Crystal & Space group & Case & Method & Mean atomic volume [Å³/atom] & experiment \\
\hline
orthorhombic FeCoNi$_2$ & Pmm2, #25 & [001] axis strained uniaxially by -1% & optB86b-vdW & 10.8 & - \\
trigonal AuAl$_2$ & P-3m1, #164 & - & AM05 & 16.5 & AuAl2 (Fm-3m): volume = 18.00 Å³/atom (diffraction) \\
Sn7Si & P3m1 & - & PET-OMAD-S (machine-learned potential) & 32.7 & - \\
orthorhombic LiMgN & Pnma, #62 & -3% equibiaxial strain in (100) & PET-MAD-S 1.6 (machine-learned potential) & 9.8 & - \\